- infinite-layer LaNiO2, C_O center, 1 in 16: HSE06 net spin magnetization integrated over the cell 2.074 Bohr magnetons, maximum local spin moment 0.995 Bohr magnetons
- Sr2Pt4Ga3Sn intermetallic in P-4m2, No. 115, Sn_Pt^{0} center (site 3 of 3), 30-atom cell, from the pure elements: r2SCAN (remark: doubtful) E_form 1.63 eV
- cobalt vanadium oxide CoVO4 in Cmcm, No. 63, (110) facet, 13.5 Å film: r2SCAN+rVV10 (remark: doubtful: the run may have ended in a false, metastable or unconverged electronic or spin state) surface energy σ 2.93 J/m²
- Al2NP in R3m, No. 160, (11-20) facet, 3.5 Å film: r2SCAN surface energy σ 0.48 J/m²
- RuNiAl12 intermetallic in Amm2, No. 38: HSE06 electronic density of states near the Fermi level (within about 0.4 eV) 0.342 states/eV per atom
- MgLaPd2 in R-3m, neutral La vacancy, 64-atom cell: PBEsol electronic density of states near the Fermi level (within about 0.4 eV) 0.468 states/eV per atom
- CaAg2TeSe4 in Imma, neutral Ag vacancy (site 1 of 2), 32-atom cell, from the pure elements: SevenNet-l3i5 (machine-learned potential) E_form 0.55 eV
- HfPdNi intermetallic in I4mm, No. 107: PET-OMat-S (machine-learned potential) volume per atom 15.7 Å³/atom
- Zr8Al2C3N3 in P-3m1, No. 164, O_C center (site 1 of 2), 1 in 9: r2SCAN+SOC electronic density of states near the Fermi level (within about 0.4 eV) 0.315 states/eV per atom
- CuSeO4 in C2/c, No. 15: TASK maximum local spin moment 0.674 Bohr magnetons; vs expt.: CuSeO4 (Pnma): ordered moment = 0.9 μB (for Cu, 7.2 K)
- MoSi2-type Ti2Pd in I4/mmm, La substituting for Ti, 25% La: r2SCAN cell length a 3.154 Å, cell length c 11.51 Å, avg. dopant–NN distance (14 neighbors) 3.194 Å, per-atom volume change ΔV/V_0 19.77 %
- nickel oxide Ni5O8 in R-3m, No. 166: r2SCAN electronic density of states near the Fermi level (within about 0.4 eV) 0.330 states/eV per atom, spin polarization near E_F 9.06 %, maximum local spin moment 1.706 Bohr magnetons
- monoclinic NiTi: HSE06 (remark: doubtful: it includes the strain energy of another functional's geometry) formation energy -0.38 eV atom⁻¹; vs expt.: NiTi (Pm-3m): formation enthalpy = -62.19 kJ/mol (solution calorimetry in liquid Al)
- ordered Sc1.5In0.5N in P6_3/mmc, No. 194: PBEsol compression modulus 129 GPa
- Mg2BeCdS4 in R3m: rev-vdW-DF2 calculated maximum bandgap in the neighbourhood of the Fermi energy 2.099 eV, calculated electronic gap between occupied and empty levels 2.099 eV
- SnGe4Se4Te in R3m, No. 160, (11-20) facet, 6.0 Å film: HSE06 surface energy σ 0.30 J/m²
- CdHgSeTe in P-4m2, As substituting for Te (next to 4 Hg), 1 in 8: r2SCAN cell length a 4.462 Å, cell length c 12.74 Å, avg. dopant–NN distance (4 neighbors) 2.574 Å, per-atom volume change ΔV/V_0 -1.580 %
- AgCu2Al4 intermetallic in I4mm, No. 107, Zn_Cu center (next to 8 Al and 4 Cu), 1 in 10: r2SCAN cell length a 2.784 Å, cell length c 26.68 Å, avg. dopant–NN distance (12 neighbors) 2.704 Å, per-atom volume change ΔV/V_0 0.732 %
- CaZn intermetallic in R-3m, No. 166: r2SCAN cell length a 4.374 Å, cell length c 20.96 Å
- magnesium zinc tin oxide MgZnSnO4 in Cm, No. 8, V_Sn^{0} center (4-fold site), 28-atom cell: optPBE-vdW calculated maximum bandgap in the neighbourhood of the Fermi energy 0.974 eV, calculated electronic gap between occupied and empty levels 0.000 eV
- AgNO3 in P2_12_12, No. 18: r2SCAN volume per atom 13.0 Å³/atom; vs expt.: AgNO3 (Pbca): volume = 12.97 Å³/atom (diffraction)
- MoRh2Al intermetallic in P4/mmm, No. 123, O_i^{0} center, 32-atom cell: r2SCAN electronic density of states near the Fermi level (within about 0.4 eV) 0.428 states/eV per atom
- Zr12Ir2TeSe3 in P-6, No. 174: PBEsol volume per atom 19.9 Å³/atom
- MgNiN in P4/mmm: sX-LDA maximum local spin moment 0.984 Bohr magnetons